First-principles data

Crystal; Symmetry; System; observed; Method; Remark; Total magnetic moment per atom [μB per atom]
RbK2Fe2O4; Fdd2, orthorhombic; -; -; r2SCAN; -; 1.00
V3Mn3Sn2; P-6m2, hexagonal; (0001) biaxial strain, ε = +1.6%; -; SCAN; doubtful; 0.34
WVS3Se; P3m1, trigonal; +3% strain applied along the [11-20] axis; -; LDA; -; 0.09
Co4PtGe; P-6m2, hexagonal; -; -; r2SCAN; -; 1.18
Lu2Mn2O7; Fd-3m, cubic; -; saturation moment per atom = 0.4727 μB (powder, 5 K, magnetization versus field); r2SCAN; -; 0.55
FeBiCl; Pmn2_1, orthorhombic; -; -; r2SCAN; -; 0.93
LiFeH4; Cmmm, orthorhombic; -; -; PBEsol; -; 0.28
MgNiCr4O8; F-43m; +1.2% biaxial strain in the (111) plane; -; PBE; -; 0.84
NiAs-type MnSe; -; (0001) biaxial strain, ε = +1%; -; LDA; -; 0.00
Bi2CrIrO6; P4mm; -; -; PBEsol; -; 0.29
Ni4TiSiO8; F-43m, cubic; +1.6% strain applied along the [001] axis; -; vdW-DF2; -; 0.57
NbTi3O8; C2/m, monoclinic; +2.4% strain applied along the [100] axis; -; revTPSS; -; 0.06